Calculated properties

| Formula | Space group | Theory | Remark | Result | observed |
|---|---|---|---|---|---|
| AlS | R3m | HSE06+D3 | - | maximum phonon frequency ω_max at Γ (HSE06, no NAC) 520 cm-1; absolute Raman efficiency of the dominant line above 50 cm⁻¹ at the HSE06 level 1807.3 10⁻⁹ per cm and steradian; area of the dominant Raman line normalised to that of the whole spectrum, from the HSE06 hybrid functional 78 %; total Raman scattering efficiency above 50 cm⁻¹ (HSE06, LO modes excluded) 2322.8 10⁻⁹ per cm and steradian; position of the strongest Raman peak (HSE06) 219 cm-1 | - |
| Li₂(OH)I | #62 | HSE06+D3 | - | maximum phonon frequency ω_max at Γ (HSE06, no NAC) 3733 cm-1; HSE06 intensity of the strongest IR band as a share of the total IR intensity 26 %; integrated molar absorption coefficient of the strongest IR line at the HSE06 level 530 km/mol per formula unit; total IR intensity per unit volume (HSE06) 23.19 km/mol per Å³; strongest IR-active phonon frequency from the HSE06 hybrid functional 3731 cm-1 | - |
| potassium copper oxide KCuO₂ | #63 | hybrid DFT (HSE06) | - | maximum phonon frequency ω_max at Γ (HSE06, no NAC) 708 cm-1; integrated molar absorption coefficient of the strongest IR line at the HSE06 level 1271 km/mol per formula unit; total IR intensity per unit volume (HSE06) 23.26 km/mol per Å³; HSE06 intensity of the strongest IR band as a share of the total IR intensity 78 %; strongest IR-active phonon frequency from the HSE06 hybrid functional 622 cm-1 | - |
| silver sulfide Ag₂S | #63 | hybrid DFT (HSE06) | - | maximum phonon frequency ω_max at Γ (HSE06, no NAC) 322 cm-1; Raman scattering efficiency of the strongest peak in the 150–450 cm⁻¹ range (HSE06) 2774.4 10⁻⁹ per cm and steradian; HSE06 differential Raman cross section per unit volume summed over all non-LO lines between 150 and 450 cm⁻¹ 2926.3 10⁻⁹ per cm and steradian; fraction of the full spectrum's integrated Raman intensity due to the strongest line from 150 to 450 cm⁻¹, calculated with HSE06 95 %; dominant Raman peak position (HSE06, 150–450 cm⁻¹ window) 221 cm-1 | - |
| spinel CdCr2S4 | Fd-3m | hybrid DFT (HSE06) | - | maximum phonon frequency ω_max at Γ (HSE06, no NAC) 389 cm-1; integrated molar absorption coefficient of the strongest IR line at the HSE06 level 1344 km/mol per formula unit; total IR intensity per unit volume (HSE06) 14.52 km/mol per Å³; HSE06 intensity of the strongest IR band as a share of the total IR intensity 68 %; strongest IR-active phonon frequency from the HSE06 hybrid functional 323 cm-1 | highest zone-centre phonon 396 cm⁻¹ (cubic spinel, single crystal, Raman scattering) |
| NiSeO₄ | #63 | hybrid DFT (HSE06) | - | maximum phonon frequency ω_max at Γ (HSE06, no NAC) 971 cm-1; absolute Raman efficiency of the dominant line above 50 cm⁻¹ at the HSE06 level 263.7 10⁻⁹ per cm and steradian; total Raman scattering efficiency above 50 cm⁻¹ (HSE06, LO modes excluded) 730.2 10⁻⁹ per cm and steradian; area of the dominant Raman line normalised to that of the whole spectrum, from the HSE06 hybrid functional 36 % | - |
| P2-NaCoO₂ | - | hybrid DFT (HSE06) | - | maximum phonon frequency ω_max at Γ (HSE06, no NAC) 684 cm-1; absolute Raman efficiency of the dominant line above 50 cm⁻¹ at the HSE06 level 94.0 10⁻⁹ per cm and steradian; total Raman scattering efficiency above 50 cm⁻¹ (HSE06, LO modes excluded) 176.7 10⁻⁹ per cm and steradian; area of the dominant Raman line normalised to that of the whole spectrum, from the HSE06 hybrid functional 53 %; position of the strongest Raman peak (HSE06) 618 cm-1 | NaCoO2 (alpha, three-layer hexagonal cell, R-3m): highest zone-centre phonon 586.4 cm⁻¹ (powder, 300 K, Raman) |
| intermetallic LiCaBi | #62 | hybrid DFT (HSE06) | - | maximum phonon frequency ω_max at Γ (HSE06, no NAC) 343 cm-1; absolute Raman efficiency of the dominant line above 50 cm⁻¹ at the HSE06 level 2658.4 10⁻⁹ per cm and steradian; total Raman scattering efficiency above 50 cm⁻¹ (HSE06, LO modes excluded) 5914.4 10⁻⁹ per cm and steradian; area of the dominant Raman line normalised to that of the whole spectrum, from the HSE06 hybrid functional 45 %; position of the strongest Raman peak (HSE06) 253 cm-1 | - |
| samarium manganese oxide Sm₂Mn₂O₇ | #227 | hybrid DFT (HSE06) | - | maximum phonon frequency ω_max at Γ (HSE06, no NAC) 687 cm-1 | - |
| potassium indium selenide KInSe₂ | #122 | HSE06+D3 | - | maximum phonon frequency ω_max at Γ (HSE06, no NAC) 241 cm-1; absolute Raman efficiency of the dominant line above 50 cm⁻¹ at the HSE06 level 583.1 10⁻⁹ per cm and steradian; area of the dominant Raman line normalised to that of the whole spectrum, from the HSE06 hybrid functional 55 %; total Raman scattering efficiency above 50 cm⁻¹ (HSE06, LO modes excluded) 1055.1 10⁻⁹ per cm and steradian; position of the strongest Raman peak (HSE06) 155 cm-1 | - |
| AgNO₃ | #161 | hybrid DFT (HSE06) | relaxed again into space group R-3c, with a volume 11% larger than its try's | maximum phonon frequency ω_max at Γ (HSE06, no NAC) 1404 cm-1; integrated molar absorption coefficient of the strongest IR line at the HSE06 level 2779 km/mol per formula unit; total IR intensity per unit volume (HSE06) 42.46 km/mol per Å³; HSE06 intensity of the strongest IR band as a share of the total IR intensity 94 %; strongest IR-active phonon frequency from the HSE06 hybrid functional 1391 cm-1 | - |
| iron titanium oxide Fe₄Ti₂O₉ | #9 | hybrid DFT (HSE06) | - | maximum phonon frequency ω_max at Γ (HSE06, no NAC) 751 cm-1; integrated molar absorption coefficient of the strongest IR line at the HSE06 level 1286 km/mol per formula unit; total IR intensity per unit volume (HSE06) 126.39 km/mol per Å³; HSE06 intensity of the strongest IR band as a share of the total IR intensity 7 % | - |